Computed values

Compound & Symmetry & System & Functional & Result & observed \\
\hline
W6ZnSiSe6 & P-6 & at 6 GPa & DFT-PBE & volume change -10.24 % & - \\
MgZnO$_2$ & R$\bar{3}$m & uniaxially strained by +1% along [11$\bar{2}$0] & DFT-PBEsol & strain-induced change in total energy 0.657 meV/atom; applied uniaxial stress (σ > 0 for tension) 2.386 GPa & - \\
VCoSi & Pnma & +3% equibiaxial strain in (001) & PET-OMAD-S (machine-learned potential) & strain-induced change in total energy 23.48 meV/atom; avg. in-plane stress (+ = tension) 10.26 GPa & - \\
Ta & Im$\bar{3}$m & - & DFT-r2SCAN & V/N 18.1 Å^3/atom & volume 18.06 Å³/atom (diffraction) \\